Calculations on the (311) surface of fluorite-type LaH2 [Fm-3m] (10.1 Å film) with RPBE yield a work function of 2.37 eV.
With HSEsol, we obtain for the (010) face of monoclinic copper germanium sulfide (16.7 Å thick film) an electron affinity of 4.36 eV.
In experiments on WS2 (P63/mmc), the smallest direct gap is 1.97 eV (roughly, as the A exciton's energy, at an unstated temperature, by spectroscopic ellipsometry, on exfoliated multilayer flakes). With RPBE, we obtain for tungsten disulphide [P6₃/mmc, #194] a calculated smallest direct gap of 1.893 eV.
With PBE, we obtain for the (112̄0) face of TiNiSi₄ (titanium nickel silicide) [R3̄m, #166] (5.5 Å thick film) a density of states within about 0.2 eV of the Fermi level of 0.591 states/eV per atom.